First-principles data

PBEsol+SOC gives Sr₂HfMoO₆ (Fm3̄m) (at the lattice parameters of Ba₂HfMoO₆) (remark: doubtful: the cells may be in different spin or electronic states, so their differences needn't come from the stated change) a magnetic moment of 0.17 μB per atom. DFT (r2SCAN) predicts that Ni₂BiSbO₈ (Immm) (at the lattice parameters of Fe₂BiSbO₈) has a magnetic moment of 0.00 μB per atom. DFT (PBEsol) gives MgCo2 (Fd-3m) (spins up-up-down-down) a magnetic moment of 0.00 μB per atom. DFT (LDA) gives Ru₃PtNi₂ (P3m1) a magnetic moment of 0.16 μB per atom. PBEsol+SOC predicts that FeNi2Ga (P4/mmm) has a magnetic moment of 0.76 μB per atom. When FeNi2Ga (orthorhombic martensite) is measured, the saturation moment per atom is 0.792 μB (5 K). DFT (r2SCAN) gives Sr₃MnO (Pm3̄m) a magnetic moment of 0.98 μB per atom. r²SCAN+rVV10 gives CoGe2F6 (P-1) a magnetic moment of 0.33 μB per atom. DFT (PBEsol) predicts that Co₂B (I4/mcm) (+1% strain along [110], no Poisson relaxation) has a magnetic moment of 0.61 μB per atom. In the lab, Co2B (I4/mcm) shows a net moment of 0.54 μB/atom (at a low temperature, by magnetometry, on a single crystal). WC predicts that MnCoSi (P-62m) has a magnetic moment of 1.07 μB per atom. DFT (PBEsol) predicts that CsLiFeS2 (Cmme) (spins parallel) has a magnetic moment of 0.80 μB per atom. HSE12 predicts that Co₂Ru₄Ni₆Cu₃ (C2/m) (-2.25% [010] uniaxial strain) has a magnetic moment of 0.87 μB per atom. optPBE-vdW predicts that NaCrSe₂ (P3̄m1) (pressure: 1.5 GPa) has a magnetic moment of 0.75 μB per atom. As measured, NaCrSe2 (R-3m) at ambient pressure has a saturation moment per atom of 0.75 μB (single crystal, in a saturating field, 2 K, SQUID magnetometry). WC predicts that ScPtCoCu (Pmmm) has a magnetic moment of 0.15 μB per atom. HSEsol predicts that Zr₂CrMnCo₂ (Cmcm) (ε_biax = +1.5% in the (100) plane) has a magnetic moment of 1.15 μB per atom. LDA+U gives La3MnAlS7 (P63) (spins alternating (0001) planes) a magnetic moment of 0.00 μB per atom. HISS gives VWS₃Se (P3m1) (pressure: 8 GPa) a magnetic moment of 0.17 μB per atom.